Simulation summary

Crystal, Space group, System, experiment, Method, Remark, Result
NiW8, I4/mmm, -, -, MACE-MPA-0 (machine-learned potential), -, minimum optical phonon frequency ω_min at the Γ point (imaginary modes negative) 82.86 1/cm
Ba4O3, "R-3m, no. 166", -, -, MACE-MPA-0 (machine-learned potential), -, formation energy per atom -2.21 eV atom⁻¹
Rb2InBiI6, R3, -, -, PBEsol, -, calculated Eg^dir 0.727 eV
CaFeNiSi2, "F222, no. 22", -, -, vdW-DF2, -, electronic DOS in a window of about ±0.4 eV centered on the Fermi energy 0.565 states/eV per atom
Bi2WO6, C2/m, "-4.5% uniaxial strain along [010], other dimensions held", -, PBEsol, doubtful, harmonic mean of the directional hole effective masses 2.616 m0
potassium manganese chloride (KMnCl3), "Pm-3m, no. 221", at a pressure of 2 GPa, -, PET-OMat-S (machine-learned potential), -, cell volume per atom 24.5 Å^3/atom
Pd3Al, "P6_3/mmc, no. 194", -, -, HSE06, -, calculated Eg 0.00 eV
Pt3SSe2Te3, "P3m1, no. 156", -, -, HSE06, -, calculated Eg 0.00 eV
Lu2Cu2SrPbS6, Amm2, -, -, HSE06, -, cell volume per atom 21.2 Å^3/atom
ordered AuTe0.25Se0.25S1.5, "P1, no. 1", -, -, WC, doubtful: it includes the strain energy of another functional's geometry, formation energy per atom 0.16 eV atom⁻¹
BaSr2MgSb2O, "I4mm, no. 107", -, -, HSE06, doubtful, harmonic mean of the directional hole effective masses 0.387 m0
V3Mo5, "Im-3m, no. 229", -, -, TM, -, formation energy per atom -0.11 eV atom⁻¹
Ba2CuAs2, "Cmc2_1, no. 36", -, -, PBEsol, -, electronic DOS in a window of about ±0.2 eV centered on the Fermi energy 0.650 states/eV per atom
In3B5N5P3, "P3m1, no. 156", -, -, rev-vdW-DF2, -, electronic DOS in a window of about ±0.4 eV centered on the Fermi energy 0.323 states/eV per atom
SrMg2Pt, "Cmcm, no. 63", -, -, LAK, "doubtful: the k-mesh, or the interpolation on it, may be too coarse", electronic DOS in a window of about ±0.2 eV centered on the Fermi energy 0.558 states/eV per atom
tetragonal SrHfO3, I4/mcm, at 3 GPa, -, r²SCAN, -, cell volume per atom 13.4 Å^3/atom
NaCl-type lanthanum nitride, -, -, volume = 18.62 Å³/atom (diffraction), r²SCAN, -, cell volume per atom 18.7 Å^3/atom
ordered Hf2Fe2CuRhAl0.5In1.5, "Fmm2, no. 42", -1% isotropic strain within the (001) plane, -, HSE06, -, electronic DOS in a window of about ±0.4 eV centered on the Fermi energy 0.249 states/eV per atom; spin polarization near EF 11.55 %; maximum spin magnetic moment on a single atom 2.745 μ_B
Ti2SnSe6, "P-31m, no. 162", at a pressure of 2 GPa, -, TPSS, -, electronic DOS in a window of about ±0.2 eV centered on the Fermi energy 0.312 states/eV per atom
cubic Laves phase NbCr2, -, +2% [110] uniaxial strain, -, r²SCAN, -, electronic DOS in a window of about ±0.2 eV centered on the Fermi energy 1.007 states/eV per atom; E(ε) − E(0) 2.674 meV atom⁻¹; axial stress under uniaxial loading (tensile positive) 3.341 GPa
In2Bi, "Fm-3m, no. 225", -, -, r²SCAN, -, cell volume per atom 34.6 Å^3/atom
Nb2As2P, "Cm, no. 8", -, -, HSE12, -, calculated Eg 0.00 eV
ordered Cs2SrCl2I0.5Br1.5, "Amm2, no. 38", -, -, PBEsol, -, median optical transition energy 8.581 eV
Ga2BPAs2, "Imm2, no. 44", +2% isotropic strain within the (001) plane, -, LDA, -, cell volume per atom 18.7 Å^3/atom